Calculated properties

| Crystal | Space group | Case | Theory | Remark | Result | observed |
|---|---|---|---|---|---|---|
| cubic gold | Fm3̄m, #225 | (111) biaxial strain, ε = -1.5% | r2SCAN meta-GGA | - | DOS near EF (about ±0.2 eV) 0.269 states/eV per atom; ⟨vF⟩ 14.30 10⁵ m/s; intraband plasma frequency ωp (isotropic average) 9.179 eV; ħω_p,ab 9.234 eV; Drude plasma energy ħω_p along the c axis 9.066 eV; product of resistivity and electron mean free path, averaged over directions 8.471 10⁻¹⁶ Ω m² | unstrained Au (Fm-3m): plasma energy 8.7 eV, plasma energy 9.02 eV (Drude fit to measurements, epsilon infinity taken as 1), plasma energy 8.89 eV (Drude fit to optical data) |
| rhombohedral Sc₃Bi₂AgSe₈ | R3m, #160 | - | r2SCAN+D3(BJ)-ATM+SOC | - | reciprocal of the direction-averaged inverse hole effective mass 0.493 m0 | - |
| rhombohedral Sr₂SeTe | R3̄m, #166 | - | DFT (PBEsol) | - | C33 63.81 GPa; C44 33.58 GPa; isotropic Poisson ratio (VRH) 0.241; aggregate compressional wave velocity VP 3.904 km s⁻¹; transverse wave speed cT in a polycrystalline solid 2.282 km s⁻¹; θD from elastic constants 235.1 K | - |
| trigonal nickel diselenide | P3̄m1, #164 | (0001) biaxial strain, ε = -2.4% | HSE06+D3(BJ) | - | computed band gap Eg 0.0 eV | - |
| tetragonal La₂Rh₂AlSi | P4mm, #99 | - | DFT (PBEsol) | - | DOS near EF (about ±0.2 eV) 0.461 states/eV per atom; polycrystalline shear modulus in the Voigt-Reuss-Hill approximation 38.55 GPa; VRH-averaged elastic modulus E 98.47 GPa; C11 156.0 GPa; C12 69.66 GPa; C13 40.32 GPa | - |
| tetragonal Al₃AsSb₂ | I4̄m2, #119 | - | RS-DDH | - | computed band gap Eg 1.5 eV | - |
| tetragonal Hf₂V₂C₃ | I4/mmm, #139 | - | SevenNet-0 (machine-learned potential) | - | polycrystalline shear modulus in the Voigt-Reuss-Hill approximation 103.6 GPa; VRH-averaged elastic modulus E 264.8 GPa; C11 423.1 GPa; C12 60.83 GPa; C13 102.0 GPa; C33 414.5 GPa | - |
| TaRh2Ni | P4/mmm | - | DFT (PBEsol) | - | E_f -0.5 eV/atom | - |
| cubic Ba₂CrSbO₆ | Fm3̄m, #225 | - | r2SCAN meta-GGA | - | magnetic moment 0.3 μ_B/atom | - |
| orthorhombic WRuIrRh | Pmmm, #47 | - | r2SCAN meta-GGA | - | EPC constant λ 0.302; electron mean free path at 300 K 12.91 nm | - |
| AgZn2GaO4 | I-42m | - | DFT (PBEsol) | - | wavenumber of the lowest-lying optical phonon at the Brillouin zone centre (negative if imaginary) 56.13 cm^-1 | - |
| trigonal Zr₂PdNi₃Al₂ | P3m1, #156 | - | EAM (force field) | without LO-TO splitting | top zone-centre optical mode 298 cm^-1 | - |
| NaScS2 | R3m | - | DFT (PBEsol) | without LO-TO splitting | top zone-centre optical mode 349 cm^-1 | - |
| orthorhombic Au₂AgAl | Cmmm, #65 | - | PET-OMAD-S (machine-learned potential) | - | E_f -0.2 eV/atom | - |
| trigonal GaAl₅N₆ | P3m1, #156 | uniaxially strained by -3% along [0001] | r2SCAN meta-GGA | - | energy difference ΔE with respect to the unstrained lattice 13.55 meV per atom; applied uniaxial stress (σ > 0 for tension) -13.41 GPa | - |
| tetragonal MoTa₂W₃ | P4/mmm, #123 | - | DFT (PBEsol) | - | compression modulus 279 GPa | - |
| tetragonal Sr₂CuO₄ | I4/mmm, #139 | - | optB86b-vdW | - | E_f -2.1 eV/atom | - |
| In3GaAsSb3 | R3m | - | DFT-LDA | - | mean atomic volume 31 Å^3/atom | - |
| rhombohedral NaGdSe₂ | R3̄m, #166 | - | PET-OMat-S (machine-learned potential) | - | mean atomic volume 27 Å^3/atom | - |
| tetragonal CsNaMg₂As₂ | P4mm, #99 | - | MACE-MPA-0 (machine-learned potential) | - | polycrystalline shear modulus in the Voigt-Reuss-Hill approximation 12.56 GPa; VRH-averaged elastic modulus E 31.31 GPa; C11 59.73 GPa; C12 8.83 GPa; C13 11.41 GPa; C33 21.44 GPa | - |
| cubic VIrSb | F4̄3m, #216 | pressure: 2.5 GPa | HSE06 hybrid DFT | - | DOS near EF (about ±0.2 eV) 0.386 states/eV per atom; electron spin polarization in an energy window around EF 95.77 %; largest single-site spin moment (m_max) 1.268 Bohr magnetons | - |
| monoclinic BaSr₂NiO₄ | C2/c, #15 | - | DFT (PBEsol) | - | mean nearest-neighbour (NN) separation for oxygen 2.003 angstrom | - |
| monoclinic GaAlB₂N₄ | Pm, #6 | - | PBEsol on HSE06 bands+SOC | - | 300 K electron mobility averaged over x, y and z 52.09 cm² V⁻¹ s⁻¹; electron mobility μn (avg. in strained plane, T = 300 K) 63.15 cm² V⁻¹ s⁻¹; cross-plane electron mobility (normal to the strained plane, 300 K) 29.96 cm² V⁻¹ s⁻¹; hole mobility μh at 300 K (averaged over directions) 105.8 cm² V⁻¹ s⁻¹; average μh in the strain plane at 300 K 40.81 cm² V⁻¹ s⁻¹; out-of-plane hole mobility at 300 K (normal to the strain plane) 235.8 cm² V⁻¹ s⁻¹ | - |
| monoclinic MgNbVO₂F₈ | Cm, #8 | uniaxially strained by +1.2% along [100] | r2SCAN+D3(BJ) | - | computed band gap Eg 3.1 eV | - |
| trigonal GeBi₄Te₇ | P3̄m1, #164 | under biaxial strain of -3% in the (0001) plane, other dimensions fixed | HLE17 | - | computed band gap Eg 0.9 eV | unstrained GeBi4Te7 (P-3m1): band gap 0.21 eV (electrical resistivity) |
| Mg2Zn2S3Se | R3m | on the lattice of Cd2Zn2S3Se | DFT (PBEsol) | - | computed band gap Eg 1.6 eV | - |
| tetragonal Cs₄TlCl₅ | I4, #79 | - | PET-OMat-S (machine-learned potential) | - | E_f -1.9 eV/atom | - |
| BiSeBr | P21/m | +2.25% shear strain between [010] and [100] | DFT-LDA | - | energy difference ΔE with respect to the unstrained lattice 0.348 meV per atom; tangential stress 0.162 GPa | - |
| Ga3Al2Bi3Sb2 | C2 | +0.8% biaxial strain in the (001) plane | SevenNet-l3i5 (machine-learned potential) | - | energy difference ΔE with respect to the unstrained lattice 0.669 meV per atom; ⟨σ∥⟩ (tension positive) 0.409 GPa | - |
| hexagonal scandium oxide | P6₃/mmc, #194 | - | DFT (PBEsol) | - | wavenumber of the lowest-lying optical phonon at the Brillouin zone centre (negative if imaginary) 90.43 cm^-1 | - |
| scheelite-type zirconium germanate | - | under biaxial strain of +4.5% in the (001) plane, other dimensions fixed | DFT (PBEsol) | - | low-frequency dielectric constant 23 | - |
| GaAl3N4 | R-3m | - | HSE06 hybrid DFT | - | computed direct gap Eg,dir 5.361 eV | Al0.75Ga0.25N (alloy, wurtzite, P63mc): band gap 5.25 eV (film, 300 K, deep-UV photoluminescence) |